## orthorhombic Sn3HfO8 [Pmmm]
PBE0 results
calculated direct band gap: 4.153 eV

## trigonal RhAgCs2Cl6 [P-3m1], -2% biaxial strain in the (10-10) plane
HSE06 results
calculated direct band gap: 2.495 eV

## triclinic OsSi4P4 [P1], +1.5% uniaxial strain along [010]
HSE06 results
calculated direct band gap: 2.638 eV

## tetragonal Sc2Sr3O6 [I4/mmm], +1.2% biaxial strain in the (001) plane
LDA results
calculated direct band gap: 2.548 eV

## InGaS2 [R3m], +1% uniaxial strain along [0001], other dimensions held
HSE06+D3(BJ) results
calculated direct band gap: 2.036 eV
strain energy E_s: 0.319 meV/atom
uniaxial stress σ (positive in tension): 0.429 GPa

## rhombohedral AlAuS2 [R-3m], +2% biaxial strain in the (0001) plane, other dimensions held
HSE06 results
calculated direct band gap: 3.119 eV

## LiNbO3-type TaLiO3
r2SCAN+D3(BJ)-ATM results
calculated direct band gap: 4.409 eV
experiment: smallest direct gap = 4.9 eV (298 K)

## tetragonal GaInLi2Se4 [I-4]
DD-r2SCANH results
calculated direct band gap: 3.424 eV

## triclinic PbMg2GePAs3 [P1], on the lattice of Mg2SnPbPAs3
TASK results
calculated direct band gap: 1.047 eV

## tetragonal AlN [P4_2/mnm]
OFR2 results
calculated direct band gap: 3.894 eV
experiment: AlN (F-43m): smallest direct gap = 5.93 eV (film, spectroscopic ellipsometry)

## CdO [R3m]
HSE06 results
calculated direct band gap: 1.061 eV
experiment: CdO (rocksalt, Fm-3m): smallest direct gap = 2.35 eV (direct optical gap)

## tetragonal CaSr3Br8 [I4/mmm], +1.5% uniaxial strain along [001]
HSE06 results
calculated direct band gap: 5.217 eV
strain energy E_s: 1.345 meV/atom
uniaxial stress σ (positive in tension): 0.859 GPa

## rhombohedral CdPb3Se2Te2 [R-3m]
HSE06 results
calculated direct band gap: 1.182 eV

## orthorhombic BiLiRb2 [Cmcm], +2% biaxial strain in the (001) plane, other dimensions held
DSH results
calculated direct band gap: 1.310 eV

## monoclinic Ag2GeS3 [Cc], -0.5% biaxial strain in the (010) plane
HSE03 results
calculated direct band gap: 1.429 eV
experiment: unstrained Ag2GeS3 (Cmc21): smallest direct gap = 2.13 eV (powder, UV-vis diffuse reflectance)

## tetragonal CdBeSe2 [P-4m2], on the lattice of BeZnSe2
HSE06 results
calculated direct band gap: 3.053 eV

## cubic BaSiF6 [Fm-3m]
r2SCAN results
calculated direct band gap: 7.732 eV

## monoclinic AlSc2N3 [P2_1/m]
PBEsol results
calculated direct band gap: 0.310 eV

## tetragonal Ca2SbH [P4/nmm]
PBEsol results
calculated direct band gap: 1.093 eV

## triclinic GaCl2I [P-1], at 0.5 GPa
MS-B86bl results
calculated direct band gap: 3.617 eV

## tetragonal ScBaSiF [P4/nmm]
MN15 results
calculated direct band gap: 2.797 eV

## rhombohedral Al2ScYN4 [R3m], -0.8% biaxial strain in the (10-10) plane
HSE06 results
calculated direct band gap: 2.281 eV

## monoclinic Zn4Hg2TeSSe4 [C2], +3.6% shear strain between [100] and [010]
PBEsol results
calculated direct band gap: 0.279 eV

## monoclinic YCO [C2/m]
DD-RSH-CAM results
calculated direct band gap: 5.153 eV